Simulation summary

ZrTa3C4 [C2/m] by PET-OMat-S (machine-learned potential) => lowest optical phonon at the zone centre (negative if imaginary) 91.05 cm⁻¹
GeSi2 [I-4m2], -2% axial strain in the [001] direction by GFN1-xTB (tight binding) (remark: doubtful: the gap is so narrow that the bands may be inverted) => mean electron mass 0.39 m_e
bismuth oxyselenide [I4/mmm], -1.5% axial strain in the [001] direction by GGA-PBEsol => volume 18 Å³/atom; vs experiment: unstrained Bi2O2Se (I4/mmm): volume = 18.49 Å³/atom (diffraction)
Sn2GeMgO4, two-dimensional structure by HSE06@PBE => calculated smallest direct gap 3.324 eV
Si5C3 [Cm] by PET-OMat-S (machine-learned potential) => volume 13 Å³/atom
MoSSe [P-3m1] by r²SCANh => calculated band gap 1.2 eV; vs experiment: MoSSe (P3m1): optical gap = 1.78 eV (film, 1 layer, 0 K, photoluminescence of the neutral exciton)
KLaTi2O6 [P4/mmm] by LDA => volume 11 Å³/atom
InGaAl2P4 [P-4m2] by LDA => energy of formation -0.5 eV/atom
SnGeSTe [R3m], (0001) plane strained biaxially by -2.4% by rev-vdW-DF2 => energy relative to the unstrained cell 7.756 meV/atom, mean in-plane stress, positive in tension -1.903 GPa
Fe6CoPdNi2 [P4mm] by WC => density of states within about 0.2 eV of the Fermi level 0.958 states/eV per atom, spin polarisation near the Fermi level -39.10 %, largest spin moment on one atom 2.733 μB
MgSc2N2F2 [F-43m] by SevenNet-0 (machine-learned potential) => longitudinal speed of sound in a polycrystal 6.613 km/s, transverse speed of sound in a polycrystal 3.100 km/s, elastic Debye temperature 434.2 K
Sc2Al3In3O12 [R3] by MACE-MPA-0 (machine-learned potential) => energy of formation -2.7 eV/atom
cubic K3Sb [Fm-3m], on the lattice of K3Bi by optB88-vdW (remark: without LO-TO splitting) => top optical phonon 112 cm-1
CuIn2Sn2 [C2/c] by GGA-PBEsol => volume 23 Å³/atom
AlB6N7 [Fmm2], at 2 gigapascals by PBE+D3(BJ) => volume 9 Å³/atom
Be3HgS2Se2 [R3m] by GGA-PBEsol => volume 18 Å³/atom
BaFe2HfO6 [P4/mmm], lattice parameters set to BaAl2HfO6 values by GGA-PBE => density of states within about 0.2 eV of the Fermi level 0.539 states/eV per atom, spin polarisation near the Fermi level -56.59 %, largest spin moment on one atom 1.757 μB
purple gold (AuAl2), at 10 gigapascals by MACE-MPA-0 (machine-learned potential) => volume 17 Å³/atom; vs experiment: AuAl2 (Fm-3m) at ambient pressure: volume = 18.00 Å³/atom (diffraction)
In2GaN3 [Cm], (010) plane strained biaxially by -1.5% by PET-MAD-S 1.6 (machine-learned potential) => energy relative to the unstrained cell 5.263 meV/atom, mean in-plane stress, positive in tension -4.037 GPa
Li12ReMoN8 [P-4m2] by PET-OMat-S (machine-learned potential) => volume 10 Å³/atom
titanium(IV) selenide, two-dimensional structure, lattice parameters set to HfSe2 values by GGA-PBEsol => ionization energy 5.4 eV
zirconium silicon telluride [P4/nmm] by GGA-PBEsol (remark: doubtful) => density of states within about 0.2 eV of the Fermi level 0.121 states/eV per atom
Na8IrPtO8 [P4/m], +3.6% uniaxial strain along [110] by GGA-PBEsol => energy relative to the unstrained cell 3.301 meV/atom, uniaxial stress, positive in tension 1.968 GPa
rutile TiO2 [P42/mnm] by PET-OMat-S (machine-learned potential) => volume 11 Å³/atom; vs experiment: volume = 10.39 Å³/atom (300 K, diffraction)
Ga4N3P [P-6m2] by r²SCAN+D3(BJ) => volume 18 Å³/atom
In2Al4As4BiP [P3m1] by LDA => density of states within about 0.4 eV of the Fermi level 0.155 states/eV per atom
zinc-blende Si0.5Ge0.5 [F-43m] by GFN1-xTB (tight binding) => volume 23 Å³/atom
Sc2PBr [P4/mmm], at 8 gigapascals by GGA-PBEsol => change in volume -7.366 %
Ba2ZrTiO6 [P4/mmm], +1.5% axial strain in the [110] direction by GGA-PBEsol (remark: doubtful) => mean electron mass 0.68 m_e
PdAu4Cu3Sn4 [C2/m], at 6 gigapascals by LDA => density of states within about 0.4 eV of the Fermi level 0.299 states/eV per atom
B-type scandium sesquioxide by r²SCAN (remark: doubtful: it includes the strain energy of another functional's geometry) => energy relative to the R-3c structure 29.58 meV/atom
GePb3C4 [Pmm2] by r²SCAN+rVV10 => density 9.140 g/cm³, mean distance to the nearest neighbour 2.056 Å, lattice constant a 2.735 Å, lattice constant b 3.123 Å, lattice constant c 15.79 Å, mean distance from the Pb site to its first shell of neighbours 2.942 Å